| Formula | Space group | System | Method | Result | experiment |
|---|---|---|---|---|---|
| cubic SrHfO3 | Pm-3m | -0.8% uniaxial strain along [110] | GGA-PBE | mean atomic volume 14.1 Å3/atom | - |
| YAgMg | P6̄2m | - | r2SCAN meta-GGA | density 5.215 g/cc; average nearest-neighbor distance 2.923 Å; unit-cell edge length a 7.101 Å; unit-cell parameter c 4.836 Å; ⟨dNN⟩ (Mg site, 9-fold coordination) 3.042 Å | a = 7.661, c = 4.138 Å |